HSEsol predicts that trigonal NbV$_{2}$Au$_{9}$ [P-3m1] has a density of states within about 0.4 eV of the Fermi level of 0.445 states/eV per atom, a spin polarisation near the Fermi level of 9.56 % and a largest spin moment on one atom of 2.716 μB.
r2SCAN gives InAlAsSb [P2221] a volume of 28.7 Å³ per atom.
SevenNet-l3i5 (machine-learned potential) predicts that trigonal SrLaPd$_{2}$Sb$_{2}$ [P-3m1] has a formation energy of -1.05 eV per atom.
TM gives trigonal Y$_{3}$AsTe$_{2}$ [P-3m1] ((0001) plane strained biaxially by +1.5%, remaining dimensions unchanged) a density of states within about 0.2 eV of the Fermi level of 0.462 states/eV per atom, an energy relative to the unstrained cell of 5.701 meV/atom and a mean in-plane stress, positive in tension of 2.204 GPa.
PBEsol predicts that Mg2CuGaTe4 [I-42m] has a formation energy of -0.49 eV per atom.
PET-OMat-S (machine-learned potential) gives orthorhombic KAlH$_{2}$ [Cmcm] a formation energy of -0.20 eV per atom.
SOGGA predicts that tetragonal Ta$_{2}$Ti$_{2}$GeSi [P4mm] has a lowest optical phonon at the zone centre (negative if imaginary) of 85.72 cm⁻¹.
MACE-MPA-0 (machine-learned potential) gives monoclinic silver metaborate (AgBO$_{2}$) [Cc] (remark: doubtful: it relaxed to a cell whose proportions differ from the given one's by over 8%) a lowest optical phonon at the zone centre (negative if imaginary) of 48.35 cm⁻¹.
HSE06 gives cubic nickel monosilicide (NiSi) [P2$_{1}$3] (constrained to the NiGe lattice) (remark: without LO-TO splitting) a highest zone-center phonon of 338 cm⁻¹. When NiSi (Pnma) is measured, the highest zone-centre phonon is 398 cm⁻¹ (film, Raman scattering at room temperature).
PET-OMAD-S (machine-learned potential) gives orthorhombic CaYSn$_{2}$ [Amm2] a shear modulus (Hill average) of 24.20 GPa, a Young's modulus (Hill average) of 62.95 GPa, a Poisson's ratio (Hill average) of 0.301, a longitudinal speed of sound in a polycrystal of 3.924 km/s, a transverse speed of sound in a polycrystal of 2.095 km/s and an elastic Debye temperature of 230.6 K.
MACE-MPA-0+D3(BJ) (machine-learned potential) predicts that rhombohedral Ca$_{2}$LaNbO$_{6}$ [R-3] has a bulk modulus of 124 GPa.
SCAN gives tetragonal Zr$_{2}$InAl [P4/mmm] a volume of 20.4 Å³ per atom.
PET-OMat-S (machine-learned potential) predicts that rhombohedral MgCdHg$_{3}$Te$_{5}$ [R3m] has a shear modulus (Hill average) of 13.62 GPa, a Young's modulus (Hill average) of 35.89 GPa, an elastic constant C11 of 55.41 GPa, an elastic constant C12 of 24.14 GPa, an elastic constant C13 of 19.53 GPa and an elastic constant C33 of 58.27 GPa.
HSE06 gives Nb3MoRu2 [Cmmm] (+1.5% biaxial strain in the (001) plane) a volume of 16.1 Å³ per atom.
LDA gives tetragonal Cd$_{2}$MgSTe$_{2}$ [I-4m2] a formation energy of -0.58 eV per atom.
HSE06 predicts that monoclinic Ca$_{2}$SnTe$_{2}$Se [C2/m] has a formation energy of -1.35 eV per atom.
HSE06 gives WGe2 [P6222] (on the lattice of CrGe2) a lowest optical phonon at the zone centre (negative if imaginary) of 132.8 cm⁻¹.
vdW-DF gives trigonal dialuminum trisulfide (Al$_{2}$S$_{3}$) [P3m1] a volume of 21.1 Å³ per atom.
BLYP predicts that orthorhombic RbBa$_{2}$TaO$_{5}$ [Immm] (remark: doubtful) has an electron effective mass of 1.39 electron masses.
SOGGA11-X predicts that orthorhombic Ga$_{3}$P$_{2}$As [Pmn2$_{1}$] has a theoretical band gap of 3.79 eV.
r2SCAN+D3(BJ) predicts that tetragonal KNaCs$_{2}$Se$_{2}$ [P4mm] has an onset of strong absorption (10 per μm) of 3.036 eV, a reflectance at 589 nm of 14.95 %, a refractive index at 589 nm of 2.261, an extinction coefficient at 589 nm of 0.007, a refractive index at 193 nm of 1.219 and an extinction coefficient at 193 nm of 1.152.
AM05 predicts that tetragonal CsRbLi$_{2}$Te$_{2}$ [P4mm] has a formation energy of -1.03 eV per atom.
r2SCAN predicts that monoclinic Sc$_{2}$MoC$_{2}$ [C2/c] has a density of states within about 0.2 eV of the Fermi level of 0.492 states/eV per atom.
LDA gives Cs3RbLi2P2 [Pm] (remark: doubtful) a hole mass (harmonic mean over directions) of 1.318 m_e.
r2SCAN gives alpha-B [R-3m] (+1.5% uniaxial strain along [11-20]) a lattice constant a of 4.904 Å, a lattice constant c of 12.51 Å, a density of 2.458 g/cm³, a mean distance to the nearest neighbour of 1.722 Å, a shortest distance from B to its first shell of neighbours of 1.668 Å and a longest distance from B to its first shell of neighbours of 2.075 Å. Measurements on B (β-rhombohedral, R-3m) find a density of 2.36 g/cm³ (grown with PBr3, under 0.1 wt% P). Measurements on unstrained B (α-rhombohedral, R-3m) find a = 4.91, c = 12.57 Å.
r2SCAN+SOC predicts that tetragonal NbMo$_{4}$Pt$_{2}$Cu [P-4m2] has a formation energy of -0.13 eV per atom.
PBEsol gives tetragonal Sc$_{3}$HfZn$_{4}$ [P4/mmm] a formation energy of -0.34 eV per atom.
HSE06 predicts that LaPtAsF [P4/nmm] has a density of states within about 0.2 eV of the Fermi level of 0.535 states/eV per atom.
PBEsol gives trigonal ZnGeTeO$_{6}$ [P312] an elastic constant C13 of 72.21 GPa, an elastic constant C33 of 179.8 GPa, an elastic constant C44 of 40.47 GPa, a Poisson's ratio (Hill average) of 0.316, a longitudinal speed of sound in a polycrystal of 6.051 km/s and a transverse speed of sound in a polycrystal of 3.136 km/s.
SevenNet-0 (machine-learned potential) gives MgCdZn2Se4 [P-42m] a lowest optical phonon at the zone centre (negative if imaginary) of 56.93 cm⁻¹.
r2SCAN predicts that orthorhombic RaAu$_{2}$Cl$_{6}$ [Immm] (remark: without LO-TO splitting) has a highest zone-center phonon of 333 cm⁻¹.
PET-OMat-S (machine-learned potential) predicts that monoclinic CuNi$_{5}$B$_{6}$ [Cm] has a formation energy of 0.00 eV per atom.